First-principles data

TaNbVN$_{3}$ [No. 156], under uniaxial strain of +3% in the [0001] direction | LDA | cell volume per atom: 10 Å3/atom
Ge$_{4}$SSe$_{2}$Te [No. 6] | PW91 | direction-averaged hole mass m$_{h}$ (harmonic mean): 0.520 m_0
Sn$_{3}$Se$_{5}$S, freestanding sheet | HSE03 (remark: doubtful) | electron affinity χ: 5.3 eV
GdZnPO [No. 166], under uniaxial strain of -0.5% in the [1$\bar{1}$00] direction | GGA-PBEsol | lattice parameter a: 3.868 Å | c: 30.21 Å | mass density: 6.840 g/cc | ⟨d$_{NN}$⟩: 2.319 Å | minimum first-shell coordination distance d$_{min}$ of P: 2.358 Å | d$_{max}$ from P to its first coordination shell: 2.520 Å; vs experiment: unstrained GdZnPO (R-3m): a = 3.918, c = 30.531 Å (single crystal, 300 K, single-crystal X-ray diffraction)
AsSe [No. 164] | MACE-MPA-0+D3(BJ) (machine-learned potential) | cell volume per atom: 23 Å3/atom; vs experiment: AsSe (P21/c): volume 26.63 Å³/atom (diffraction)
Pb2HfTiO6 [Fm-3m], +2.4% uniaxial strain along [110], other dimensions held | r²SCAN (remark: doubtful) | average electron effective mass: 0.89 m_0
Zn$_{3}$Cu$_{2}$O$_{4}$Cl$_{2}$ [No. 139] | rev-vdW-DF2 | formation enthalpy: -0.8 eV atom⁻¹
VTi$_{2}$NbSi$_{8}$ [No. 38], constrained to the HfTi$_{2}$NbSi$_{8}$ lattice | LDA | electronic density of states near the Fermi level (within about 0.4 eV): 0.480 states/eV per atom
PbGeSi$_{2}$O$_{8}$ [No. 156] | PET-OMat-S (machine-learned potential) | cell volume per atom: 22 Å3/atom
HfZr$_{2}$N$_{3}$ [No. 12], under uniaxial strain of -2% in the [001] direction | r²SCAN | cell volume per atom: 12 Å3/atom
Mg6O5S [P2/m], -2.25% uniaxial strain along [010] | HSE06@PBE | theoretical lowest direct band-gap energy E$_{dir}$: 2.965 eV
Lu$_{2}$AlN$_{3}$ [No. 164], P = 3 GPa | GGA-PBE | theoretical lowest direct band-gap energy E$_{dir}$: 1.430 eV
CdAs$_{2}$ [No. 98], +3% equibiaxial strain in (001), other strain components zero | CHGNet 0.3.0 (machine-learned potential) (remark: without LO-TO splitting) | top zone-centre optical mode: 205 1/cm
beta-Ge$_{3}$N$_{4}$ [No. 176] | GGA-PBEsol | elastic stiffness c33: 410.1 GPa | elastic stiffness c44: 65.63 GPa
SnMoS$_{4}$, freestanding sheet | GGA-PBE | vacuum work function: 6.1 eV
CsCdCrF6 [Imma] | r²SCAN | maximum local spin moment: 2.860 μ_B
ordered Mg$_{0.5}$Zn$_{0.5}$Se [No. 156], under biaxial strain of +1.6% in the (0001) plane | PET-OMAD-S+D3(BJ) (machine-learned potential) (remark: without LO-TO splitting) | top zone-centre optical mode: 298 1/cm
Hf$_{2}$RuNi [No. 123], under biaxial strain of +2% in the (001) plane | GGA-PBE | theoretical band-gap energy: 0.0 eV
L10 NiFe [No. 123], under uniaxial strain of +2% in the [001] direction | GGA-PBEsol (remark: without LO-TO splitting) | top zone-centre optical mode: 290 1/cm
Fe$_{2}$CoNi [No. 225] | EAM (force field) (remark: without LO-TO splitting) | top zone-centre optical mode: 278 1/cm
Mg$_{2}$CdGe$_{3}$O$_{6}$ [No. 8], P = 9 GPa | GGA-PBEsol | d$_{max}$ from Ge to its first coordination shell: 2.086 Å | relative volume variation: -14.66 %
cubic KAlO$_{2}$, constrained to the RbAlO$_{2}$ lattice | PW91 | theoretical band-gap energy: 2.9 eV
SnCdO2 [P4mm], at 4 GPa | HSE06@PBE | theoretical band-gap energy: 1.3 eV
HfTi$_{2}$N$_{3}$ [No. 11] | GGA-PBE | electronic density of states near the Fermi level (within about 0.4 eV): 0.403 states/eV per atom | energy relative to the P2/m ordering: -6.545 meV/atom | arithmetic mean of the Voigt and Reuss shear moduli: 166.7 GPa | VRH Young's modulus: 411.7 GPa | largest normal-mode wavenumber at the simulation cell's Brillouin-zone center: 588.2 1/cm | Hill-averaged Poisson ratio: 0.235